r2SCAN run on HgZnO₂ (space group I-42d) finished: mean atomic volume = 14.4 A^3/atom
r2SCAN run on CuZn₃InS₅ (space group P1) finished: mean atomic volume = 20.2 A^3/atom
r2SCAN run on Gd₄GeO₈ (space group Pnma) finished: mean atomic volume = 14.1 A^3/atom
r2SCAN run on Ruddlesden-Popper Sr₃Fe₂O₇ finished: mean atomic volume = 12.3 A^3/atom; vs experiment: Sr3Fe2O7 (P4/mmm): volume 12.60 Å³/atom (diffraction)